Calculated properties

v2-sregTM gives TiPt₃S₈ (P-3m1) a computed band gap of 0.2 eV. r2SCAN+rVV10 predicts that Zr3TaSe8 (P2/m) has a volume of 25 Å³/atom. r2SCAN meta-GGA predicts that 15R-ZnS (R3m) (+3% biaxial strain in the (0001) plane) has a volume of 20 Å³/atom. In the lab, unstrained ZnS (15-layer polytype, R3m) shows a volume of 19.85 Å³/atom (diffraction). BLYP gives LaZnAl (P6₃mc) a density of states within about 0.2 eV of the Fermi level of 0.219 states/eV per atom. TM gives In4Bi (P-3m1) a density of states within about 0.2 eV of the Fermi level of 0.435 states/eV per atom. DFT (PBEsol) predicts that NaMoIn2F6 (I4/mmm) has a net moment of 0.3 μB/atom. DFT-LDA gives MgAg2Cd (P4/mmm) a volume of 17 Å³/atom. Experiment gives MgAg2Cd (Fm-3m) a volume of 18.29 Å³/atom (diffraction). LAK predicts that SrLa₂RuO₆ (R-3) has a largest spin moment on one atom of 1.623 μB. r2SCAN meta-GGA gives Sr6Ca6SnSi5 (P-6) (-0.75% biaxial strain in the (0001) plane) a volume of 31 Å³/atom. HSE06 hybrid DFT predicts that SrPb₅Se₆ (C2/m) has a volume of 30 Å³/atom. HISS predicts that V₃Nb₇ (C2/m) has a computed band gap of 0.0 eV. DFT (PBEsol) predicts that In₃GaAs₂Sb₂ (Fmm2) (under biaxial strain of -1.5% in the (001) plane) has a lattice constant a of 8.600 Å, a lattice constant b of 8.644 Å, a lattice constant c of 12.58 Å, a density of 5.734 g/cm³, a mean distance to the nearest neighbour of 2.584 Å and a shortest distance from In to its first shell of neighbours of 2.641 Å. optPBE-vdW predicts that In₃Ag₂Co₂Sb₃ (P3m1) has a density of states within about 0.2 eV of the Fermi level of 0.589 states/eV per atom. PET-OMAD-S+D3(BJ) (machine-learned potential) predicts that Sr₄PBiS (I4mm) has a volume of 33 Å³/atom. DFT (PBEsol) gives Mg2CrTaN4 (P2/m) a net moment of 0.0 μB/atom. DFT-LDA predicts that VTi₃S₄Te₄ (P3m1) has a density of states within about 0.4 eV of the Fermi level of 0.592 states/eV per atom, a spin polarisation near the Fermi level of 3.16 % and a largest spin moment on one atom of 0.750 μB. r2SCAN meta-GGA predicts that Al4CO4 (Cmc21) (-1% uniaxial strain along [100]) has a volume of 12 Å³/atom. Experimentally, unstrained Al4CO4 (Cmc21) has a volume of 12.46 Å³/atom (diffraction). PET-OMat-S (machine-learned potential) predicts that CrRu₈ (I4/mmm) has an elastic constant C44 of 201.8 GPa, a Poisson's ratio (Hill average) of 0.278, a longitudinal speed of sound in a polycrystal of 6.292 km/s, a transverse speed of sound in a polycrystal of 3.488 km/s and an elastic Debye temperature of 484.2 K. SevenNet-l3i5 (machine-learned potential) predicts that Ba₃La₃LuO₉ (R3) has an energy of formation of -3.1 eV/atom. r2SCAN meta-GGA gives Li₃NbS₂Se₂ (Cmm2) (under biaxial strain of -1.6% in the (100) plane) (remark: doubtful) a hole mass (harmonic mean over directions) of 1.811 m_e. PET-OMAD-S (machine-learned potential) predicts that Ba₃Sr₃Zn₂CdGa₃ (Imm2) has a shear modulus (Hill average) of 16.26 GPa, a Young's modulus (Hill average) of 40.84 GPa, a Poisson's ratio (Hill average) of 0.256, a longitudinal speed of sound in a polycrystal of 3.122 km/s, a transverse speed of sound in a polycrystal of 1.788 km/s and an elastic Debye temperature of 188.9 K. r2SCAN meta-GGA gives Sc4Au3Cu (P4/mmm) (+1.5% biaxial strain in the (001) plane, other dimensions held) a mean distance to the nearest neighbour of 2.923 Å, a shortest distance from Cu to its first shell of neighbours of 2.880 Å and a longest distance from Cu to its first shell of neighbours of 2.880 Å. DFT (PBEsol) gives AuVSe₂ (R-3m) (under an applied pressure of 15 GPa) a volume of 16 Å³/atom. PET-OMat-S (machine-learned potential) predicts that Ga5Al2As3Sb4 (R3m) has a volume of 27 Å³/atom. r2SCAN meta-GGA gives Ta2Al3 (Cmcm) (at 20 GPa) a computed band gap of 0.0 eV. r2SCAN meta-GGA gives HfSiO₄ (Cmmm) (under biaxial strain of +2.4% in the (010) plane) (remark: doubtful: two programs disagree under PBEsol) an energy relative to the unstrained cell of 27.21 meV/atom. DFT (PBEsol) gives AlGa₃Te₆ (R-3) a density of states within about 0.2 eV of the Fermi level of 0.397 states/eV per atom. optPBE-vdW gives Zr₆NiSe₂ (P-62m) a computed band gap of 0.0 eV. r2SCAN-L gives Al₂TaC₂ (Immm) (under an applied pressure of 4.5 GPa) a volume of 12 Å³/atom. GFN1-xTB (tight binding) gives PbGe₈C (R3m) (remark: doubtful: the k-mesh, or the interpolation on it, may be too coarse) a density of states within about 0.2 eV of the Fermi level of 0.195 states/eV per atom. HSE06 hybrid DFT gives BaLaNO (R3m) (under biaxial strain of -0.8% in the (0001) plane) a lattice constant a of 3.761 Å, a lattice constant c of 19.11 Å, a density of 6.516 g/cm³, a mean distance to the nearest neighbour of 2.593 Å, a shortest distance from La to its first shell of neighbours of 2.480 Å and a longest distance from La to its first shell of neighbours of 2.687 Å. r2SCAN meta-GGA predicts that Zr5Cu3 (P4/mmm) (+0.5% biaxial strain in the (001) plane) has a strain normal to the (001) plane of -0.602 %.